Computed values

At the HSE06, with r2SCAN's spin-orbit correction level, Ba2PCl in R-3m shows a calculated band gap in the cell of 1.93 eV. At the r2SCAN meta-GGA level, CaHPO4 in P1 shows a volume of 11.1 Å³ per atom. In experiments on CaHPO4 (P1), the volume is 11.05 Å³/atom (diffraction). At the HSE06 hybrid DFT level, the bismuth aluminum sulfide BiAlS3 in P21/m, #11 shows a calculated least direct gap of 1.96 eV and a calculated band gap with spin-orbit coupling of 1.36 eV. According to r2SCAN meta-GGA, In2AlAs3 in I-4m2 has a bulk modulus of 63 GPa. According to r2SCANh, the indium nitride InN has a calculated least direct gap of 0.62 eV, a calculated band gap with spin-orbit coupling of 0.62 eV, a density of 6.93 g/cm³ and an energy above competing phases of -91 meV/atom. When InN (P63mc) is measured, the band gap is 0.7 eV (photoluminescence) and the density is 6810 kg/m³ (wurtzite, 300 K). At the r2SCAN+D4 level, Si2Te in Cmcm, #63 shows a bulk modulus of 35 GPa. At the r2SCAN+D4 level, the iridium vanadium iodide IrVI6 in P-31m, #162 shows a shear modulus of 7 GPa and a Young's modulus of 18 GPa. According to r2SCAN+rVV10, CuAlTeSe in I212121, #24 has a bulk modulus of 65 GPa. At the derived from G0W0@HSE06 level, LiPrS2 in R-3m (remark: 4f levels left out) shows a widening of HSE06's gap by G0W0 of 0.86 eV. According to r2SCAN+U, Fe2P2O7 in P-1, #2 has a shear modulus of 51 GPa and a Young's modulus of 133 GPa. At the HSE06+D3 level, the copper beryllium gallium telluride CuBe2GaTe4 in I-42m, #121 shows a net moment of 0.00 μB per atom. At the HSE06 with spin-orbit coupling level, Tl2SnAs2Se6 in P-3, #147 shows a calculated band gap of 1.10 eV. Experimentally, it has a band gap of 1.08 eV (powder, diffuse reflectance). At the r2SCAN meta-GGA level, the calcium cobalt nickel carbide Ca4Co2NiC5 in C2/m, #12 shows a volume of 15.4 Å³ per atom. According to r2SCAN meta-GGA, Sc5Ni2Bi in I4/mcm has an energy of formation of -0.48 eV per atom. According to r2SCAN meta-GGA, the Mn-Fe-Ga compound MnFeGa2 in P4/mmm, #123 has a shear modulus of 65 GPa and a Young's modulus of 165 GPa. According to r2SCAN meta-GGA, the (111) surface plane of Ti-Mn-Cu compound Ti2MnCu in Fm-3m, #225 (no spin) has a surface energy of 2.33 J/m².